Calculated properties

| Compound | Symmetry | Case | Theory | Mean atomic volume [A^3/atom] | expt. |
|---|---|---|---|---|---|
| trigonal H2NiO2 | P-3m1 | 0.5 GPa | rev-vdW-DF2 | 7.5 | H2NiO2 (P-3m1) at ambient pressure: volume = 7.80 Å³/atom (293 K, diffraction) |
| cubic tantalum(IV) carbide | F-43m | - | DFT-PBE | 14.1 | TaC (Fm-3m): volume = 11.04 Å³/atom (diffraction) |